- trigonal ScInN₂ (P3m1, trigonal), -4.5% uniaxial strain along [1-100]: LDA volume 14.3 Å³ per atom
- Cs5AuO2S (P4/mmm): PBEsol volume 35.6 Å³ per atom
- monoclinic Ge₃Si₆C (Cm, monoclinic), -3% uniaxial strain along [001]: r²SCAN volume 18.4 Å³ per atom
- monoclinic Pt₂Cu₃ (C2/m, monoclinic): SG4 volume 13.0 Å³ per atom
- B2 PdCu: EAM (force field) volume 13.7 Å³ per atom; vs expt.: volume = 13.34 Å³/atom (diffraction)
- orthorhombic LuGaTe₃ (Cmc2₁, orthorhombic): vdW-DF-cx volume 32.8 Å³ per atom
- orthorhombic SiS (Cmc2₁, orthorhombic): PBEsol+D3(BJ) volume 20.4 Å³ per atom
- tetragonal ZrAgIn₂ (P4/mmm, tetragonal): PBEsol volume 20.2 Å³ per atom
- trigonal Nb₄TaMo (P3̄m1, trigonal): HSE06 volume 17.4 Å³ per atom
- tetragonal TaRhPtPd (I4̄m2, tetragonal): r2SCAN+SOC volume 15.1 Å³ per atom
- tetragonal Cu₂Bi₂O₂SSe (P4mm, tetragonal), -2.4% uniaxial strain along [001]: rVV10 volume 17.3 Å³ per atom
- Hf2V3Co (R-3m), -1% uniaxial strain along [11-20]: r²SCAN volume 15.4 Å³ per atom